Q: What does r²SCAN give for PrTh3 (Pm-3m)?
A: The formation energy is 0.07 eV/atom.

Task: estimate the r²SCAN+rVV10 result for Li2HfTeO6 (Pnn2).
Answer: formation energy -2.35 eV/atom

Task: estimate the r²SCAN+rVV10 result for YBiO (P4/nmm).
Answer: formation energy -2.45 eV/atom

Q: What does r²SCAN give for Cs5Ca10Br2Cl2F21 (C2/m)?
A: The formation energy is -3.73 eV/atom.

Q: What does r²SCANh give for Ag2RhCO2F6 (P-1)?
A: The formation energy is -1.50 eV/atom.

Task: estimate the r²SCAN result for ThMnAsN (P4/nmm).
Answer: formation energy -1.44 eV/atom

Q: What does r²SCAN give for Cr3Ga (P4/mmm)?
A: The formation energy is -0.04 eV/atom.
Measurements on Cr3Ga (Pm-3n) find a formation enthalpy of -47.2 kJ/mol (powder, 298 K, direct synthesis calorimetry).

Task: estimate the r²SCAN result for Zn2Ga3Ge5 (P-1).
Answer: formation energy 0.05 eV/atom

Q: What does r²SCAN give for Y2CoTi2N5 (C2/m)?
A: The formation energy is -1.33 eV/atom.

Q: What does r²SCAN give for Gd2MgO4 (P6_3/mmc)?
A: The formation energy is -3.41 eV/atom.

Task: estimate the r²SCAN result for Gd5Si3B (P6_3/mcm).
Answer: formation energy -0.54 eV/atom

Task: estimate the r²SCAN+U result for Zn6Fe23O40 (Cm).
Answer: formation energy -1.67 eV/atom

Task: estimate the r²SCAN result for Co9Si (Imma).
Answer: formation energy -0.03 eV/atom

Q: What does r²SCAN+U give for Li2Be2MnAl2O7 (P3m1)?
A: The formation energy is -2.83 eV/atom.

Task: estimate the r²SCAN result for Ca5Zr3Ge7TeO28 (Pm).
Answer: formation energy -2.56 eV/atom

Task: estimate the r²SCAN result for Fe2P (P-62m).
Answer: formation energy -0.31 eV/atom
In the lab, Fe2P (P-62m) shows a formation enthalpy of -160.3 kJ/mol (298 K, relative to white phosphorus).